{"formula": "Na5Al3F14", "sg": "P4/mnc", "xc": "SCAN", "calculated minimum direct energy gap [eV]": 7.85}
{"formula": "buetschliite (K₂Ca(CO₃)₂)", "xc": "B3LYP", "length of lattice vector a [Å]": 5.412, "unit-cell edge length c [Å]": 18.664, "experiment": "a = 5.38, c = 18.12 Å (diffraction)"}
{"formula": "2H-aluminium nitride", "xc": "r²SCAN", "ε_inf": 4.20, "experiment": "electronic permittivity 4.6"}
{"formula": "perovskite KCuF3", "sg": "I4/mcm", "xc": "revPBE+D3", "remark": "the highest of several in any direction", "longitudinal optical phonon frequency at the Γ point [1/cm]": 468}
{"formula": "indium trifluoride", "sg": "R3̄c", "case": "r2SCAN-optimized structure", "xc": "r2SCAN0", "calculated E_gap [eV]": 7.74, "experiment": "band gap 8.2 eV"}
{"formula": "orthorhombic perovskite terbium orthoferrite", "xc": "r2SCAN+D4", "remark": "4f levels left out", "calculated E_gap [eV]": 1.63}
{"formula": "copper iron diselenide", "sg": "P4̄2m", "xc": "AM05", "mean atomic volume [Å3/atom]": 20.1, "experiment": "CuFeSe2 (P-42c): volume 21.12 Å³/atom (diffraction)"}
{"formula": "cadmium thiochromite thiospinel", "xc": "LDA", "formation energy per atom [eV atom⁻¹]": -0.66}
{"formula": "beta-iron monoselenide", "sg": "P4/nmm", "xc": "BLYP", "remark": "it relaxed far from the starting structure", "mean atomic volume [Å3/atom]": 45.6, "experiment": "volume 19.65 Å³/atom (293 K, diffraction)"}
{"formula": "La3S4", "sg": "I-43d", "xc": "r2SCAN+D4", "net spin moment [μB/atom]": 0.00}
{"formula": "La₄Cu₆MnS₁₀", "sg": "P1̄", "xc": "revPBE+D3", "remark": "D3 may have made this false", "spin contribution to the Mn magnetic moment [μB]": 4.09}
{"formula": "BiMg2VO6", "sg": "Pnma", "xc": "revPBE+D3", "length of lattice vector a [Å]": 12.172, "length of lattice vector b [Å]": 5.477, "unit-cell edge length c [Å]": 7.940}